Zn3PbSSe2Te (Pm) / PBE0 / calculated band gap: 2.53 eV
monoclinic La3YO6 (Pm), -0.5% equibiaxial strain in (001) / SevenNet-0 (machine-learned potential) / volume: 15.9 Å³/atom
rutile VO2 (P42/mnm) / LAK / density of states within about 0.2 eV of the Fermi level: 0.420 states/eV per atom / spin polarisation near the Fermi level: 100 % / largest spin moment on one atom: 1.116 μB
LiInO2 (I41/amd), -3% biaxial strain in the (001) plane / r2SCAN+rVV10 / mean electron mass: 0.29 m_e
rhombohedral BaSnTe2 (R-3m) / revPBE / shear modulus (Hill average): 17.85 GPa / Young's modulus (Hill average): 44.94 GPa / elastic constant C11: 51.76 GPa / elastic constant C12: 13.75 GPa / elastic constant C13: 25.04 GPa
orthorhombic CaCu3Zn2 (Cmmm), -1% equibiaxial strain in (010) / PBE (remark: doubtful) / mean in-plane stress, positive in tension: -1.359 GPa
cubic Sr6N2BiAs (Fm-3m) / HSE06@PBE / calculated smallest direct gap: 1.309 eV
monoclinic Hf2ZrGeSi2N8 (C2), under uniaxial strain of -1% in the [010] direction / PBEsol / volume: 11.9 Å³/atom
rhombohedral Al2O3 (R3m), (0001) in-plane biaxial strain of -3%, no out-of-plane cell relaxation / PBE / mean distance to the nearest neighbour: 1.847 Å / shortest distance from O to its first shell of neighbours: 1.703 Å / longest distance from O to its first shell of neighbours: 1.979 Å
orthorhombic In3Ga3PAs5 (Pmm2) / PBEsol0 / calculated band gap: 1.51 eV
trigonal Ag6Cr2MnF18 (P-3m1) / PBE+U / volume: 14.9 Å³/atom
2H-GaP / r2SCAN / density: 4.129 g/cm³ / mean distance to the nearest neighbour: 2.358 Å / lattice constant a: 3.841 Å / lattice constant c: 6.337 Å / mean distance from the Ga site to its 4 nearest neighbours: 2.360 Å; vs measured: GaP (F-43m): density = 4.13 g/cm³ (theoretical density); GaP (P63mc): a = 3.842, c = 6.335 Å (nanostructure, synchrotron X-ray diffraction)